Calculated properties

According to SevenNet-l3i5 (machine-learned potential), TaAs (P6_3/mmc) has an elastic Debye temperature of 324.0 K.

According to PBEsol, LaSc2S4Br (P4/mmm) has an elastic Debye temperature of 241.6 K.

According to PET-OMAD-S (machine-learned potential), Ga4PSb3 (Pmm2) has an elastic Debye temperature of 262.0 K.

At the PBE level, Ga2AlP3 (I-4m2) shows an elastic Debye temperature of 455.8 K.

According to PBE, Zr8O13 (R-3) has an elastic Debye temperature of 469.7 K.

According to PBE, Sr2ScTaO6 (C2/m) has an elastic Debye temperature of 493.8 K.

According to PBEsol, AuGa2 (Fm-3m) has an elastic Debye temperature of 175.1 K. In the lab, it shows a Debye temperature of 192 K (calorimetric, specific heat at 1.4-4.2 K).

At the SevenNet-0 (machine-learned potential) level, InAl3As3Sb (Ima2) shows an elastic Debye temperature of 259.3 K.

At the LDA level, PbHgTe2 (R-3m) shows an elastic Debye temperature of 160.0 K.

At the PET-OMat-S (machine-learned potential) level, Cu2SSe (R-3m) shows an elastic Debye temperature of 321.2 K.

At the PET-OMat-S (machine-learned potential) level, In6AlSb2As5 (Cm) shows an elastic Debye temperature of 230.5 K.

At the rVV10 level, bct Sn (I4/mmm) shows an elastic Debye temperature of 128.0 K. When Sn (phase not stated) is measured, the Debye temperature is 195 K (calorimetric, low-temperature limit).

According to r2SCAN, AgAl (R-3m) has an elastic Debye temperature of 268.9 K.

At the PBE level, L12 Pt3Fe (remark: not the ground state) shows an elastic Debye temperature of 290.2 K.

At the PBEsol level, bcc Fe (Im-3m) shows an elastic Debye temperature of 518.7 K. Measurements on Fe (Im-3m) find a Debye temperature of 453 K (calorimetric, fitted to heat capacity curve).

At the PBE level, CuY (Pm-3m) shows an elastic Debye temperature of 284.9 K. Experiment gives CuY (Pnma) a Debye temperature of 260 K (calorimetric, calorimetry 2-80 K).

According to PBE, Al2NP (P-4m2) (lattice fixed to that of Ga2NP) has an elastic Debye temperature of 649.5 K.

At the PBEsol level, MgZnO2 (Pmc2_1) shows an elastic Debye temperature of 465.0 K.

According to PBEsol, monoclinic Ba2BiTaO6 has an elastic Debye temperature of 316.4 K.

At the PBEsol level, Rb4PtPd (R-3m) shows an elastic Debye temperature of 112.7 K.

According to PET-OMat-S (machine-learned potential), B2 MgY (Pm-3m) (orthorhombic Pmma input geometry) has an elastic Debye temperature of 277.8 K.

According to PBEsol, In2AlAs3 (P3m1) has an elastic Debye temperature of 271.4 K.

According to PBEsol, HfSiC2 (P6_3mc) has an elastic Debye temperature of 393.9 K.

According to PBEsol, YAg2 (P6/mmm) has an elastic Debye temperature of 208.0 K.